In₂GaAlO₆ (indium gallium aluminum oxide) (space group Cm, monoclinic)
functional: PBE+D3(BJ)
remark: doubtful
reciprocal of the direction-averaged inverse hole effective mass: 0.798 mₑ

CuAu-ordered AlGaN₂ (space group P4̄m2, tetragonal)
functional: PBE+D3(BJ)
atomic volume: 11.0 Å3/atom

Ni3O4 (space group Fd-3m)
functional: PBEsol
remark: doubtful
magnetization M: 0.00 μ_B/atom

CoSO4F (space group C2/c)
functional: PBE+U
atomic volume: 12.4 Å3/atom

LiCuInS₃ (lithium copper indium sulfide) (space group Imm2, orthorhombic)
functional: LDA
average DOS within approximately ±0.2 eV of the Fermi level: 0.378 states/eV per atom

C2Si3 (space group Cm)
functional: PBE
average DOS within approximately ±0.2 eV of the Fermi level: 0.114 states/eV per atom

Be₂YN₂Cl (space group P6̄m2, hexagonal), -0.8% biaxial strain in the (0001) plane
functional: PBE
unit-cell parameter a: 3.099 angstrom
c lattice constant: 8.438 angstrom
density: 4.032 g/cm^3
mean nearest-neighbour (NN) spacing: 2.002 angstrom
minimum distance from Y to its nearest neighbors: 2.365 angstrom
longest center-to-vertex distance in the Y coordination polyhedron: 2.365 angstrom

Nb₂WCN₂ (space group Cm, monoclinic)
functional: PBE
calculated band gap: 0.00 eV

ZrMo₂N₃ (zirconium molybdenum nitride) (space group Immm, orthorhombic)
functional: PET-OMat-S (machine-learned potential)
formation energy from the elements: -0.73 eV atom⁻¹

WSeO6 (space group P6/mmm)
functional: PBEsol
average DOS within approximately ±0.4 eV of the Fermi level: 0.317 states/eV per atom

MgSn₂O₃ (magnesium tin oxide) (space group Cmc2₁, orthorhombic), on the lattice of MgZn2O3
functional: PBEsol
mean nearest-neighbour (NN) spacing: 1.936 angstrom
⟨d⟩ from the Sn site to its 4 NNs: 2.155 angstrom

Ca₃GeS (space group Imma, orthorhombic), -1.5% uniaxial strain along [010]
functional: LDA
atomic volume: 26.9 Å3/atom

rock-salt ZnO (space group Fm-3m)
functional: SevenNet-0+D3(BJ) (machine-learned potential)
atomic volume: 10.0 Å3/atom
experiment: ZnO (P63mc): volume = 11.90 Å³/atom (293 K, diffraction)

Al₈PAs₆Sb (space group Pmm2, orthorhombic)
functional: PBEsol
formation energy from the elements: -0.39 eV atom⁻¹

HfSn₃O₈ (hafnium tin oxide) (space group C222, orthorhombic), -2.25% biaxial strain in the (001) plane
functional: SevenNet-0+D3(BJ) (machine-learned potential)
energy difference ΔE with respect to the unstrained lattice: 6.852 meV atom⁻¹
average in-plane normal stress (+ tensile, − compressive): -3.508 GPa

Sc₂GaN₃ (scandium gallium nitride) (space group P3̄m1, trigonal), on the lattice of Sc2AlN3
functional: HSE03
calculated smallest valence-to-conduction band gap at the same k-point: 2.174 eV

GaAlAsSb (space group P3m1, trigonal), -2% biaxial strain in the (0001) plane
functional: PBEsol
unit-cell parameter a: 4.077 angstrom
c lattice constant: 6.930 angstrom
density: 4.883 g/cm^3
mean nearest-neighbour (NN) spacing: 2.496 angstrom
minimum distance from Al to its nearest neighbors: 2.478 angstrom
longest center-to-vertex distance in the Al coordination polyhedron: 2.664 angstrom

scrutinyite-type SnO₂
functional: r²SCAN
total (electronic + ionic) dielectric constant: 11.7
experiment: SnO2 (cassiterite, P42/mnm): static permittivity = 14 (natural mineral grains)

TaSiC2 (space group P63mc)
functional: PBE
atomic volume: 12.4 Å3/atom

RuIrO4 (space group Cmmm), -0.75% biaxial strain in the (100) plane
functional: MACE-MPA-0 (machine-learned potential)
energy difference ΔE with respect to the unstrained lattice: 2.009 meV atom⁻¹
average in-plane normal stress (+ tensile, − compressive): -3.950 GPa

MoTe2, sheet, +4.5% uniaxial strain in its plane, at right angles to a shortest lattice vector, other dimensions held
functional: HSE06@PBE
valence band maximum below the vacuum level: 5.01 eV

GeSe, sheet
functional: PBE
electron affinity (EA): 3.39 eV

In₂Ga₃SbAs₄ (space group R3m, rhombohedral)
functional: PBEsol
formation energy from the elements: -0.17 eV atom⁻¹

Al2AsSb (space group P3m1)
functional: PBE
minimum optical phonon frequency ω_min at the Γ point (imaginary modes negative): 55.39 cm-1